First-principles data

[r2SCAN] Sc3Ni8Zn5 (Pm-3m, No. 221): computed band gap = 0.00 eV
[r2SCAN] LaScHfO5 (Fddd): computed band gap = 4.38 eV
[an optimally tuned hybrid with spin-orbit coupling] chalcopyrite silver aluminium sulfide (I-42d, No. 122): computed band gap = 3.84 eV [experiment: band gap = 3.19 eV (single crystal, 300 K, thermoreflectance)]
[r2SCAN] SrNbWTe5 (P2_1/m, No. 11): computed band gap = 0.00 eV